DFT results

| formula | space group | case | theory | remark | result | measured |
|---|---|---|---|---|---|---|
| Sc2MnAlC | P4/mmm | - | optB88-vdW | - | density of states within about 0.4 eV of the Fermi level 0.436 states/eV per atom | - |
| Hf2SSe3 | C2/m | sheet, 2 layers | PBE+D3(BJ) | - | mean distance to the nearest neighbour 2.614 Å; height between the outermost atoms 9.298 Å; mean spacing of the layers 6.067 Å | - |
| NaAlSi(100) surface | P4/nmm | slab thickness = 12.3 Å | PBE+D3(BJ) | doubtful: it includes the strain energy of another functional's geometry | surface energy 0.9 J/m² | - |
| MnFeTe2 | P-4m2 | sheet, 2 layers | DFT (LDA) | - | work function 4.5 eV | - |
| orthorhombic germanium(II) sulfide | Pnma | ultrathin sheet, 4 monolayers | DFT (r2SCAN) | - | electron affinity 3.6 eV | GeS (Pnma): electron affinity = 4.11 eV (photoemission ionisation energy minus band gap) |
| HfSiC<sub>2</sub> | P3m1 | neutral vacancy on the Hf sublattice (site 3 of 3), 36-site supercell, all Δμ = 0 relative to the elemental phases | SevenNet-l3i5 (machine-learned potential) | - | formation energy 7.1 eV | - |
| Ba2GeSi | Amm2 | - | DFT-PBEsol | - | formation energy -0.6 eV per atom | - |
| PdTa<sub>2</sub>S<sub>2</sub>Se<sub>4</sub> | C2/m | ultrathin sheet, 2 monolayers | PBE+D3(BJ) | - | density of states within about 0.2 eV of the Fermi level 0.177 states/eV per atom | - |
| In6N5P | P3m1 | Sn substituting for In (site 6 of 6), 16.7% Sn | PBE+D3 | - | density of states within about 0.4 eV of the Fermi level 0.154 states/eV per atom | - |
| Fe2P-type Pt<sub>2</sub>Ge(10-10) surface | P-62m | slab thickness = 17.7 Å | DFT (r2SCAN) | - | work function 5.1 eV | - |
| InAlSb<sub>2</sub>(11-20) surface | R3m | slab thickness = 9.0 Å | PET-OMat-S (machine-learned potential) | - | surface energy 0.4 J/m² | - |
| SnGeTe<sub>2</sub>(010) surface | Cm | slab thickness = 4.3 Å | DFT (r2SCAN) | doubtful: it includes the strain energy of another functional's geometry | surface energy 0.2 J/m² | - |
| RbLi2H3 | P-3m1 | Cd substituting for Li, 1 in 8 | PET-OMat-S+D3(BJ) (machine-learned potential) | - | substitution energy 1.9 eV | - |
| In2GaAl3Sb6 | Cm | - | DFT-PBEsol | - | bulk modulus 50 GPa | - |
| TaMoS<sub>2</sub>Te<sub>2</sub> | Cm | ultrathin sheet, 1L nanosheet | PBE+D3(BJ) | doubtful | work function 4.8 eV | - |
| PbCd<sub>4</sub>S<sub>5</sub> | C2/m | - | PBE0@PBE | - | computed band gap 1.9 eV | - |
| Sn<sub>2</sub>SeS<sub>3</sub> | P-3m1 | ultrathin sheet, 1L nanosheet | DFT (LDA) | - | computed smallest direct gap 1.094 eV | - |
| C54 titanium disilicide | - | (010) biaxial strain, ε<sub>∥</sub> = -3% | DFT (LDA) | - | density of states within about 0.4 eV of the Fermi level 0.347 states/eV per atom | - |
| BiSbTe<sub>3</sub> | - | ultrathin sheet | DFT (r2SCAN) | - | computed band gap 1.0 eV | - |
| WSiC<sub>2</sub>(11-20) surface | R3m | slab thickness = 9.3 Å | DFT-PBEsol | - | surface energy 2.2 J/m² | - |
| 2H-WSSe | - | ultrathin sheet, 1L nanosheet | hybrid DFT (HSE06) | doubtful | ionization potential 5.5 eV | - |
| Li3Ga2AlO6 | C2/m | - | MACE-MPA-0 (machine-learned potential) | - | volume 9 Å³ per atom | - |
| CrFeB<sub>8</sub> | P2/m | - | DFT-PBE | - | lowest optical phonon at the zone centre (negative if imaginary) 263.0 cm⁻¹ | - |
| WMo<sub>5</sub>(100) surface | C2/m | slab thickness = 15.4 Å | DFT-PBEsol | - | surface energy 3.3 J/m² | - |
| Ti<sub>2</sub>NP(11-20) surface | R-3m | slab thickness = 7.9 Å | DFT-PBE | - | work function 4.0 eV | - |
| 2H-WTe2 | P63/mmc | sheet, 4 layers | DFT (r2SCAN) | - | ionization potential 4.7 eV | - |
| indium(III) arsenide(001) surface | Pa-3 | slab thickness = 7.5 Å | DFT (r2SCAN) | doubtful: the cells may differ in a second way, such as a distortion that only some of them made, so their differences needn't come from the stated change | computed band gap 1.4 eV | bulk InAs (zinc blende, F-43m): band gap = 0.42 eV |
| Si<sub>2</sub>CGe | P6<sub>3</sub>mc | - | LAK | - | density of states within about 0.4 eV of the Fermi level 0.189 states/eV per atom | - |
| LaBiO2I2 | P4mm | sheet, 3 layers | PBE+D4 | doubtful | ionization potential 6.4 eV | - |
| tungsten monocarbide | Cmcm | - | DFT-PBE | - | computed band gap 0.0 eV | WC (P-6m2): band gap = 0 eV (a metal, no gap) |
| InGa<sub>3</sub>S<sub>4</sub> | P3m1 | Sn replacing Ga (site 1 of 3), site fraction 1/12 | rev-vdW-DF2 | - | computed gap between filled and empty levels 0.000 eV | - |
| CuCl | P42/ncm | sheet, 3 layers | hybrid DFT (HSE06) | - | electron affinity 3.0 eV | - |